First-principles data

Crystal  Space group  System  Theory  Remark  Result  observed
In2AlGaN4  Pm, No. 6  -  DFT (LDA)  -  energy of formation -0.8 eV/atom  -
TiSnS2Se2  C2/m, No. 12  -  PET-OMat-S (machine-learned potential)  doubtful: it includes the strain energy of another functional's geometry  energy of formation -0.7 eV/atom  -
TiSnS4  P2/m, No. 10  substitutional Hf on the Ti site, substituted fraction x = 1/4  optB88-vdW  -  density of states within about 0.4 eV of the Fermi level 0.167 states/eV per atom  -
Ga3P2Sb  Imm2  -  RPBE  -  calculated smallest direct gap 0.332 eV  Ga3P2Sb (alloy, F-43m): band gap = 1.7 eV (film, spectroscopic ellipsometry)
W3GeSi5  Fmm2  neutral O interstitial, 27-atom cell, from the pure elements  DFT (r2SCAN)  -  defect formation energy 1.7 eV  -
Al2SeS  P63mc, No. 186  -  optB88-vdW  -  hole mass (harmonic mean over directions) 0.517 m_e  -
(10-10)-oriented Li6SbAs surface  R-3m, No. 166  6.5 Å thick layer  DFT (PBEsol)  -  electron affinity 2.9 eV  -
SnGeSi2O8  Pm  -  WC  -  hole mass (harmonic mean over directions) 1.390 m_e  -